{"formula": "Ga3InP2Sb2", "sg": "C2", "xc": "DFT-r2SCAN", "lattice constant a [Å]": 13.04, "lattice constant b [Å]": 5.906, "lattice constant c [Å]": 5.915}
{"formula": "WCuAl", "sg": "P3112", "case": "(0001) surface, 8.5 Å film", "xc": "r2SCAN+SOC", "remark": "doubtful: it includes the strain energy of another functional's geometry", "surface energy [J/m²]": 1.8}
{"formula": "(100)-oriented GaAuMg2Se4 surface", "sg": "I-42m", "case": "film thickness 14.8 Å", "xc": "DFT (LDA)", "electron affinity [eV]": 5.1}
{"formula": "Au3Pd", "sg": "P63/mmc", "xc": "MS-B86bl", "remark": "doubtful", "density of states within about 0.4 eV of the Fermi level [states/eV per atom]": 0.402}
{"formula": "rhombohedral barium bismuthate", "xc": "DFT-r2SCAN", "energy of formation [eV per atom]": -2.0}
{"formula": "2H β-CuCNS", "case": "point defect Ta_Cu, 1 out of 8", "xc": "WC", "remark": "doubtful: the moment doesn't fit the electron count, so bands are partly filled on this k-mesh", "net spin moment of the cell [μB]": 1.864, "largest spin moment on one atom [μB]": 0.655}
{"formula": "CrTi2Zr2N5", "sg": "I4/mmm", "xc": "DFT-r2SCAN", "lattice constant a [Å]": 3.119, "lattice constant c [Å]": 21.88, "density [g/cm³]": 6.245, "mean distance to the nearest neighbour [Å]": 2.122, "shortest distance between two atoms [Å]": 2.039}
{"formula": "AlTa4S8", "sg": "F-43m", "xc": "DFT-r2SCAN", "density of states within about 0.4 eV of the Fermi level [states/eV per atom]": 0.440}
{"formula": "(10-10)-oriented OsHfAs surface", "sg": "P-62m", "case": "film thickness 16.9 Å", "xc": "DFT-HSE06", "work function [eV]": 3.9}
{"formula": "(110)-oriented Al5Ni2CoRu2 surface", "sg": "P4mm", "case": "film thickness 8.3 Å", "xc": "HSEsol", "work function [eV]": 5.0}
{"formula": "Pd3Mg4", "sg": "R-3", "case": "point defect V_Pd×, Mg-rich case, periodic cell with 28 atoms", "xc": "PET-MAD-S 1.6 (machine-learned potential)", "defect formation energy [eV]": 0.2}
{"formula": "Al2ZnCu4Ti", "sg": "P4/mmm", "case": "point defect V_Al× (next to 8 Cu and 4 Ti), 32-atom host supercell", "xc": "DFT-r2SCAN", "density of states within about 0.4 eV of the Fermi level [states/eV per atom]": 0.449}
{"formula": "ordered Ta0.125Nb0.875", "sg": "I4/mmm", "case": "point defect V_Nb× (site 1 of 3), 32-atom host supercell", "xc": "DFT-r2SCAN", "mean outward shift of the defect site's first shell of neighbours [Å]": -0.041, "largest shift of a host atom [Å]": 0.051}
{"formula": "strontium pyrotantalate", "sg": "Cmcm", "experimental value": "a = 3.938, b = 27.199, c = 5.693 Å (on the paper's own axes)", "xc": "DFT-r2SCAN", "lattice constant a [Å]": 3.964, "lattice constant b [Å]": 27.37, "lattice constant c [Å]": 5.713, "density [g/cm³]": 6.956, "mean distance to the nearest neighbour [Å]": 2.046, "mean distance from Ta to its 6 nearest neighbours [Å]": 2.000}
{"formula": "Zr3HfCN3", "sg": "P4mm", "case": "point defect Zr_Hf×, 32-atom host supercell", "xc": "rev-vdW-DF2", "density of states within about 0.4 eV of the Fermi level [states/eV per atom]": 0.291}
{"formula": "HgCdMg2Te3Se", "sg": "P1", "xc": "DFT-HSE06", "remark": "doubtful: it includes the strain energy of another functional's geometry", "energy of mixing from Mg2CdHgTe4 and Mg2CdHgSe4 in the I-4 structure [meV/atom]": 6.386}
{"formula": "(010)-oriented NiSrF4 surface", "sg": "Cmc21", "case": "film thickness 21.5 Å", "xc": "DFT-HSE06", "remark": "not the ground state", "surface energy [J/m²]": 0.4}
{"formula": "ZnFeLa2C", "sg": "P4/mmm", "xc": "DFT-r2SCAN", "energy of formation [eV per atom]": -0.1}
{"formula": "yttrium monoxide", "sg": "R-3m", "case": "point defect V_O×, Y-rich case, periodic cell with 28 atoms", "xc": "DFT-HSE06", "remark": "doubtful: it includes the strain energy of another functional's geometry", "defect formation energy [eV]": 0.5}
{"formula": "(001)-oriented Nb2TaO6 surface", "sg": "P42/mnm", "case": "film thickness 13.1 Å", "xc": "r2SCAN+D3(BJ)", "work function [eV]": 3.1}
{"formula": "(110)-oriented OsAcRb2O6 surface", "sg": "Fm-3m", "case": "film thickness 9.2 Å", "xc": "DFT-PBEsol", "work function [eV]": 3.6}
{"formula": "α-germanium nitride", "case": "point defect Mn_Ge (site 2 of 2), 1 out of 12", "xc": "optPBE-vdW", "remark": "doubtful: it includes the strain energy of another functional's geometry", "substitution energy [eV]": 0.9}
{"formula": "Ag2Pd5Te", "sg": "I4mm", "case": "point defect Se_Te, 1 out of 4", "xc": "DFT-HSE06", "density of states within about 0.4 eV of the Fermi level [states/eV per atom]": 0.306}
{"formula": "Zn2AgPt2", "case": "(100)-oriented film, thickness ≈ 7 Å, indices referred to the ordered cell, Pd substituted for the outermost Pt", "xc": "MVS", "density of states within about 0.2 eV of the Fermi level [states/eV per atom]": 0.310}
{"formula": "Al8IrAgCo6", "sg": "Pm-3m", "xc": "r2SCAN-L", "remark": "doubtful", "net moment [μB per atom]": 0.2}
{"formula": "(100)-oriented Sc2Se surface", "sg": "Pnma", "case": "film thickness 7.2 Å", "xc": "PET-OMat-S (machine-learned potential)", "surface energy [J/m²]": 0.8}
{"formula": "GdBaO3", "sg": "R-3c", "xc": "DFT-r2SCAN", "energy of formation [eV per atom]": -2.9}
{"formula": "Ga2Cd2ZnLa2", "sg": "Cm", "xc": "BEEF-vdW", "density of states within about 0.4 eV of the Fermi level [states/eV per atom]": 0.630}
{"formula": "Sn2HfSe6", "sg": "P-31m", "case": "isolated sheet, 2 monolayers", "xc": "HSE06+D3", "mean distance to the nearest neighbour [Å]": 2.692, "height between the outermost atoms [Å]": 9.584, "mean spacing of the layers [Å]": 6.456}
{"formula": "SnSi5C4Ge2", "sg": "Pmm2", "case": "point defect Ge_Sn×, 48-atom supercell, elemental reference states", "xc": "rSCAN", "remark": "doubtful: it includes the strain energy of another functional's geometry", "defect formation energy [eV]": -0.6}
{"formula": "V3Rh5", "sg": "Amm2", "case": "neutral V vacancy (site 1 of 3), 32-atom cell, Rh-rich", "xc": "DFT-HSE06", "remark": "doubtful: it includes the strain energy of another functional's geometry", "defect formation energy [eV]": -0.9}
{"formula": "InTi3", "sg": "Pm-3m", "xc": "MS-B86bl", "density of states within about 0.4 eV of the Fermi level [states/eV per atom]": 1.262}